- MgCdZnTeO6 (R3): DFT (PBEsol) bulk modulus B_0 139 GPa
- Y2MnRu3Si4 (C222): DFT (PBEsol) (remark: doubtful: it relaxed to a cell whose proportions differ from the given one's by over 8%) bulk modulus B_0 157 GPa
- NaLi3Cu4S4 (C2/m): DFT (PBEsol) bulk modulus B_0 55 GPa
- Ca2AuO2Br (R-3m): SevenNet-0 (machine-learned potential) bulk modulus B_0 58 GPa
- La2CrCoO6 (R-3): DFT (PBEsol) (remark: doubtful) bulk modulus B_0 200 GPa
- Ca2HfZrAs4 (P2/m): DFT (PBEsol) bulk modulus B_0 78 GPa
- TaIr (P4/mmm): DFT (PBEsol) bulk modulus B_0 299 GPa
- FeB-type hafnium monosilicide: DFT (r2SCAN) bulk modulus B_0 162 GPa
- Cs2Li4LaAcAs4 (C2/m): DFT (r2SCAN) bulk modulus B_0 31 GPa
- ordered Si1.5Ge1.5N4 (R-3m): DFT (PBEsol) bulk modulus B_0 268 GPa
- D022 TaPt3: MACE-MPA-0 (machine-learned potential) bulk modulus B_0 297 GPa
- Ca2TaNO3 (Cmcm): DFT (PBEsol) bulk modulus B_0 143 GPa
- dicalcium cuprate (Immm): PET-OMAD-S (machine-learned potential) bulk modulus B_0 119 GPa
- ZrSn5N8 (R-3m): PET-MAD-S 1.6+D3(BJ) (machine-learned potential) bulk modulus B_0 190 GPa
- Ta2WNbC4 (Cmmm): DFT (PBEsol) bulk modulus B_0 350 GPa
- θ-tantalum mononitride: PET-OMAD-S (machine-learned potential) bulk modulus B_0 314 GPa [experiment: bulk modulus = 351 GPa (powder, in situ high-pressure X-ray diffraction)]
- LuAl2GaN4 (Pmm2): DFT (PBEsol) bulk modulus B_0 172 GPa
- Ti3Ir2AgGaAl2 (Amm2): DFT (PBEsol) bulk modulus B_0 173 GPa
- RuAl2 (I4/mmm): PET-OMAD-S (machine-learned potential) bulk modulus B_0 166 GPa
- BaSr2CaO4 (Cmmm): MACE-MPA-0 (machine-learned potential) bulk modulus B_0 84 GPa
- SrCaAuGa (R3m): SevenNet-l3i5 (machine-learned potential) bulk modulus B_0 28 GPa
- La4CS2 (Cmmm): SevenNet-l3i5 (machine-learned potential) bulk modulus B_0 56 GPa
- In4GaAs3Sb2 (R3m): optB88-vdW bulk modulus B_0 43 GPa
- FrLiCdTeSe (C2221): PET-MAD-S 1.6+D3(BJ) (machine-learned potential) bulk modulus B_0 23 GPa